First-principles data

CoCu$_{2}$Al (space group Pmmm) by r²SCAN => average volume per atom 11.5 Å³ per atom
Ta2VN3 (space group Amm2) by optB86b-vdW => average volume per atom 10.1 Å³ per atom
Mg$_{4}$IrCu (space group I422), P = 7.5 GPa by r²SCAN => average volume per atom 16.5 Å³ per atom
Pd$_{3}$TeS$_{2}$Se$_{3}$ (space group P3m1) by rVV10 => average volume per atom 20.8 Å³ per atom
Ti$_{2}$GaSn (space group I$\bar{4}$m2) by r²SCAN => average volume per atom 17.5 Å³ per atom
Sr$_{2}$ZnSi$_{3}$ (space group Cm) by GGA-PBEsol => average volume per atom 21.7 Å³ per atom
GeCl3 (space group R-3) by LDA => average volume per atom 26.9 Å³ per atom
MgS (space group F$\bar{4}$3m) by PBEsol+D4 => average volume per atom 22.2 Å³ per atom [experiment: MgS (Fm-3m): volume = 17.61 Å³/atom (diffraction)]
ordered Hf$_{0.25}$Zr$_{0.75}$AuAl (space group Imm2) by GGA-PBEsol (remark: doubtful: it relaxed to a cell whose proportions differ from the given one's by over 8%) => average volume per atom 18.0 Å³ per atom
FePt$_{2}$Ni (space group P4/mmm), -2.25% [001] uniaxial strain by rev-vdW-DF2 => average volume per atom 13.4 Å³ per atom
β-Fe$_{2}$Ge by GGA-PBEsol => average volume per atom 11.6 Å³ per atom
Ir$_{4}$PdAuZn$_{6}$ (space group I4/mmm), +1% [001] uniaxial strain by GGA-PBEsol => average volume per atom 13.7 Å³ per atom
Hf$_{2}$TaReS$_{4}$Se$_{4}$ (space group C2/m) by HSE06+D3(BJ) => average volume per atom 19.9 Å³ per atom
Y$_{2}$TiNbGe$_{2}$ (space group P$\bar{4}$m2) by LDA => average volume per atom 19.8 Å³ per atom
Na$_{2}$Cd$_{2}$F$_{4}$BrCl (space group I4mm) by r²SCAN => average volume per atom 19.9 Å³ per atom
AuInTe$_{2}$ (space group P1), under biaxial strain of +0.8% in the (001) plane by r²SCAN => average volume per atom 32.9 Å³ per atom